Computed values

MgCdZnF6 (magnesium cadmium zinc fluoride) (No. 102), (101) surface plane by DFT-r2SCAN -> specific surface energy 0.71 J/m²
c-BP, (110) surface plane, slab: large by the study of adsorption in HSE06+D4 (starting from r2SCAN's structures) -> adsorption energy of hydrogen from HSE06 with the D4 dispersion correction -0.32 eV
CuAg2SbS4 (No. 121), (102) surface plane by DFT-r2SCAN -> workfunction 5.65 eV
intermetallic Cs2Hg (No. 166) by vdW-DF-cx -> V/N 68.4 Å^3/atom
Ra2N (radium nitride) (No. 164) by r2SCAN+D4 -> V/N 38.5 Å^3/atom
Be4GeN4 (P42/nmc) by DFT-r2SCAN -> crystal density 3.85 g/cm3, E_compound − E_competing phases 63 meV per atom, cohesive energy Ec 5.20 eV per atom
In2S (indium sulfide) (No. 194), (10-12) surface plane by DFT-r2SCAN (remark: perhaps lowered by a distortion) -> specific surface energy 0.16 J/m²
DyCoSi (Pnma) by DFT-r2SCAN -> V/N 16.5 Å^3/atom; vs experiment: volume = 16.86 Å³/atom (diffraction)
B4AsP3 (No. 215) by r2SCAN+rVV10 -> net magnetic moment μ 0.00 μ_B/atom
TcCu16B15S32 (No. 81) by HSEsol -> theoretical band gap Eg 1.72 eV
HfCu6Zn2Al2Si2 (Immm), (010) surface by DFT-r2SCAN (remark: on the HfZn2Si2 side of (010), with the saddle 0.22 eV below the gas) -> r²SCAN barrier height Eb for dissociative chemisorption of gaseous NH3 0.00 eV
Sc5Ta2N5 (scandium tantalum nitride) (No. 139), compare: mixture by DFT (LDA) -> DFT-LDA atomic volume 12.20 Å^3/atom, E_f (LDA) -1.842 eV per atom